[r²SCAN] hexagonal Ni₂P: volume per atom = 10.9 Å³/atom; vs experimental value: volume 11.17 Å³/atom (diffraction)
[HSE06] Cs2SrCdCl6 (space group Fm-3m): volume per atom = 33.0 Å³/atom
[r2SCAN+D3(BJ)-ATM+SOC] Nb₂GaC MAX phase, -0.75% biaxial strain in the (0001) plane: volume per atom = 14.2 Å³/atom
[HSE06] Cu₂CaSnSe₃S (space group Cm): volume per atom = 25.2 Å³/atom
[BLYP] NbTa₂Mo (space group F-43m): volume per atom = 18.1 Å³/atom
[PBEsol] TaMn4Os (space group F-43m): volume per atom = 12.0 Å³/atom
[PBEsol] MgCN2 (space group P63/mmc): volume per atom = 10.8 Å³/atom
[SevenNet-l3i5 (machine-learned potential)] wurtzite CdTe (space group P63mc): volume per atom = 36.4 Å³/atom; vs experimental value: CdTe (F-43m): volume 34.01 Å³/atom (diffraction)
[PBEsol] ordered SnPbS₁.₅Se₀.₅ (space group Cm): volume per atom = 25.3 Å³/atom
[SevenNet-0 (machine-learned potential)] VWPt₂ (space group Cmmm): volume per atom = 15.0 Å³/atom
[PBEsol] AgInTe₂ (space group R3m): volume per atom = 33.1 Å³/atom; vs experimental value: AgInTe2 (I-42d): volume 33.02 Å³/atom (diffraction)
[N12] Hf₂VSi₂Ge (space group Cmmm): volume per atom = 15.8 Å³/atom
[r²SCAN] Mg₃Rh₂Cu (space group P4/mmm): volume per atom = 14.9 Å³/atom
[HSE06] Al₃BN₃Sb (space group P3m1): volume per atom = 12.7 Å³/atom
[BLYP] ordered Mg₀.₂₅Zn₀.₇₅O (space group P-4m2): volume per atom = 12.6 Å³/atom
[PET-OMat-S (machine-learned potential)] Cd₂MgS₂Te (space group P3m1): volume per atom = 28.4 Å³/atom
[PBEsol] AgCuFe2O4 (space group P-6m2): volume per atom = 10.2 Å³/atom
[LDA] tetragonal SiS₂: volume per atom = 20.5 Å³/atom; vs experimental value: volume 21.34 Å³/atom (diffraction)
[PET-OMat-S (machine-learned potential)] CdHgS2 (space group P-4m2): volume per atom = 26.6 Å³/atom
[r²SCAN] CdAsP (space group I2₁2₁2₁): volume per atom = 23.9 Å³/atom
[HSE06] Ag4Al3 (space group Immm), -1% biaxial strain in the (001) plane: volume per atom = 16.4 Å³/atom
[LDA] Ag₂CdSiSe₄ (space group I-42m), +1% uniaxial strain along [001]: volume per atom = 24.1 Å³/atom
[LDA] TiRhCo₂ (space group I4/mmm), at 4.5 GPa: volume per atom = 11.5 Å³/atom
[PET-MAD-S 1.6 (machine-learned potential)] CuAl2-type AgIn₂: volume per atom = 22.5 Å³/atom; vs experimental value: volume 22.17 Å³/atom (diffraction)
[PBEsol] K₆PbGeSe₆ (space group Cm): volume per atom = 32.5 Å³/atom
[HISS] Sc₂HfO (space group Cmmm): volume per atom = 17.4 Å³/atom
[r²SCAN] cotunnite-type PbF₂: volume per atom = 15.9 Å³/atom; vs experimental value: volume 15.91 Å³/atom (diffraction)
[LDA] SrMg5 (space group F-43m): volume per atom = 25.6 Å³/atom
[HSE06] Be₂AgGaSe₄ (space group I-42m): volume per atom = 20.8 Å³/atom
[MACE-MPA-0 (machine-learned potential)] LaRuBN (space group P4/nmm): volume per atom = 14.1 Å³/atom
[PBEsol] ordered Ge₀.₅Sn₀.₅ (space group Pmma): volume per atom = 28.6 Å³/atom
[r²SCAN] LaPdGa₆ (space group P4/mmm): volume per atom = 19.0 Å³/atom